First-principles data

NaTePO5 [P-1] | LC-ωPBE | computed Eg 10.32 eV; vs measured: band gap = 3.83 eV (powder, 298 K, UV-vis-NIR diffuse reflectance)
(101) indium monotelluride surface [I4/mcm], 8.1 Å film | HSE06 | computed Eg 0.62 eV; vs measured: bulk InTe (tetragonal TlSe-type, I4/mcm): band gap = 0.4 eV (77 K, scanning tunnelling spectroscopy)
TiHf2S6 [P-31m], sheet, 2 layers | HSE06 | computed Eg 1.53 eV
(11-20) Co2PdNi4 surface [R-3m], 6.3 Å film | r2SCAN | computed Eg 0.00 eV
TiBi [P4/nmm] | HSE06+D3(BJ) | computed Eg 0.00 eV
YRhSb [F-43m] | HSE06 | computed Eg 0.00 eV
Mo2SeS3 [Pm], sheet, 3 layers | r2SCAN+rVV10 | computed Eg 0.94 eV; vs measured: Mo2SeS3 (alloy, P63/mmc): optical gap = 1.79 eV (1 layer, photoluminescence)
calcium hydride iodide [P4/nmm], 2D sheet, 1 layer | HSE06+D3 | computed Eg 4.87 eV
La2YIn3S6 [C2/m] | SOGGA | computed Eg 1.25 eV
(11-20) CsLaSTe surface [R3m], 6.7 Å film | HSE06 | computed Eg 2.23 eV
(100) CdHg2Zn2Te5 surface [I-4m2], 4.5 Å film | HISS | computed Eg 2.53 eV
PtAl4Ge, (101) slab, about 14 Å thick (on the ordered crystal's own axes), with Ga for the outermost Al | PBEsol | computed Eg 0.00 eV